As measured, O8 Te3 Zr1 (Ia-3) has a = 11.308 Å (293 K, diffraction). At the DFT-PBEsol level, O8 Te3 Zr1 [Ia-3] shows a length of lattice vector a of 11.269 angstrom. At the DFT-PBE level, Co3O4 [Fd-3m] (remark: the highest of several) shows an ωLO(q → 0) of 587 cm⁻¹. According to r2SCAN+D4, cyanospinel K₂Hg(CN)₄ has an effective isotropic shear modulus μ of 2.44 GPa, a Young's modulus (isotropic average) of 6.99 GPa, an isotropic Poisson's ratio of 0.433, an elastic stiffness constant C11 of 22.4 GPa, an elastic stiffness constant C12 of 15.0 GPa and an elastic stiffness constant C13 of 15.0 GPa. At the DFT-r2SCAN level, CaC2-type GdC₂ shows a spin moment at the Gd site of 6.90 μB. According to RPBE, Cs2CO3 [P21/c] has a length of lattice vector a of 6.403 angstrom, a b lattice parameter of 10.908 angstrom, a c-axis lattice parameter of 8.584 angstrom and an interaxial angle β of 90.30 °. In the lab, Bi12 O20 Ti1 (I23) shows a C11 of 112 GPa (295 K, piezoelectric resonance) and a C12 of 26 GPa (295 K, piezoelectric resonance). According to vdW-DF-cx, Bi12 O20 Ti1 [I23] has an effective isotropic shear modulus μ of 34.2 GPa, a Young's modulus (isotropic average) of 86.9 GPa, an isotropic Poisson's ratio of 0.269, an elastic stiffness constant C11 of 130 GPa, an elastic stiffness constant C12 of 29.3 GPa and an elastic stiffness constant C13 of 29.3 GPa. When LiMnPO4 (Pnma) is measured, the ordered moment is 4.29 μB (olivine, for Mn). At the r2SCAN0 level, lithiophilite (LiMnPO₄) shows a spin moment at the Mn site of 4.28 μB. As measured, MnB2 (P6/mmm) has a volume of 7.92 Å³/atom (diffraction). At the r2SCAN+D3 level, AlB2-type MnB₂ [P6/mmm] shows a V/N of 7.8 A^3/atom.